DFT results

Crystal & Space group & System & measured & Functional & Remark & Result \\
\hline
Mg2Cd3S5 & Imm2 & +1% biaxial strain in the (100) plane & - & mTASK & - & calculated E$_g$ 3.63 eV \\
BaPt$_2$Ni & R-3m & - & - & r2SCAN & - & room-temperature resistivity 12.0 uOhm cm \\
InGaSSe & C2/m & - & - & r²SCAN+rVV10 & - & m$_e$* 0.28 m₀ \\
Na$_2$LiRhCl$_6$ & R3 & - & - & PET-OMat-S+D3(BJ) (machine-learned potential) & - & ΔH$_f$ -1.58 eV/atom \\
WTaRuNi & Pmmm & lattice parameters set to WMoRuNi values & - & r2SCAN & - & net magnetic moment μ 0.00 μB/atom \\
LiPdP & F-43m & - & - & vdW-DF-cx & - & DOS within ~0.2 eV of E$_F$ 0.527 states/eV per atom; average v$_F$ 7.190 10⁵ m/s \\
BaSrCdF$_6$ & Imm2 & - & - & LDA & - & cell volume per atom 15.3 Å^3/atom \\
ordered Ba$_{0.25}$Sr$_{0.5}$Ca$_{0.25}$S & Cmmm & - & - & SevenNet-l3i5 (machine-learned potential) & - & arithmetic mean of the Voigt and Reuss shear moduli 25.97 GPa; aggregate Young's modulus Y (VRH) 66.03 GPa; maximum zone-centre vibrational frequency of the computational cell 245.4 cm⁻¹; E$_{mix}$ (ref. Sr$_3$CaS$_4$ and Ba$_3$CaS$_4$, both Cmmm) -2.966 meV per atom; isotropic Poisson ratio (VRH) 0.271; longitudinal sound velocity v$_l$ (polycrystalline) 4.825 km s⁻¹ \\
Ba$_2$In$_6$BiSb & Amm2 & - & - & PBEsol & - & DOS within ~0.2 eV of E$_F$ 0.421 states/eV per atom \\
BaMgS$_2$ & Cmcm & - & - & PBEsol+D3 & - & cell volume per atom 25.2 Å^3/atom \\
YAgTe$_2$ & P2/m & - & - & DD-RSH-CAM+SOC & - & calculated lowest direct band-gap energy E$_{dir}$ 1.671 eV \\
NaLiTeO$_4$ & I-4 & +1.6% axial strain in the [110] direction & - & PBEsol & - & lowest optical phonon frequency at Γ (imaginary shown as negative) 135.4 cm⁻¹ \\
BaSrLa2Au4Sn4 & C2/m & - & - & SevenNet-l3i5 (machine-learned potential) & - & Debye temperature Θ$_D$ from the average sound velocity 157.1 K \\
cobalt metaphosphate (CoP$_2$O$_6$) & P-31m & - & - & r2SCAN & not the ground state & crystal density 4.634 g cm⁻³; mean NN distance 1.745 Å; cell length a 4.483 Å; unit-cell parameter c 4.465 Å; average distance from the P site to its 6 nearest neighbors 1.699 Å \\
SrAg$_2$S$_2$ & I4$_1$/amd & uniaxial [110] strain of +2%, laterally clamped & - & PET-OMat-S (machine-learned potential) & without LO-TO splitting & ω$_{max}$(Γ) 327 cm⁻¹ \\
Ni6Ga4MgAl & I4/mmm & - & - & rMS-RPBEl & - & DOS within ~0.4 eV of E$_F$ 0.510 states/eV per atom \\
PdSnS$_4$ & C2/m & - & - & r²SCAN+D3(BJ) & without LO-TO splitting & ω$_{max}$(Γ) 342 cm⁻¹ \\
Zr$_3$Se$_2$Te$_4$ & P-3m1 & - & - & HSE06+D3(BJ) & - & cell volume per atom 26.4 Å^3/atom \\
Hg3ZnS4 & Amm2 & at 2 GPa & - & r2SCAN & - & calculated E$_g$ 0.32 eV \\
Ti$_4$IrAg & P4/mmm & at 4 gigapascals & - & PBEsol & - & DOS within ~0.2 eV of E$_F$ 0.521 states/eV per atom \\
BaGeAs$_2$O$_8$ & C2/m & under biaxial strain of -3% in the (001) plane, other dimensions fixed & - & rMS-RPBEl & - & E$_{strained}$ − E$_{unstrained}$ 18.33 meV per atom; average in-plane stress (σ$_{xx}$ + σ$_{yy}$)/2 (tensile > 0) -6.275 GPa \\
LiLuPdSn & F-43m & - & - & LDA & - & ΔH$_f$ -0.86 eV/atom \\
In$_2$AlAsSb$_2$ & I-4m2 & - & - & rSCAN & - & cell volume per atom 31.0 Å^3/atom \\
fluorite-type AuIn$_2$ & - & - & volume = 22.91 Å³/atom (diffraction) & r2SCAN & - & cell volume per atom 23.7 Å^3/atom \\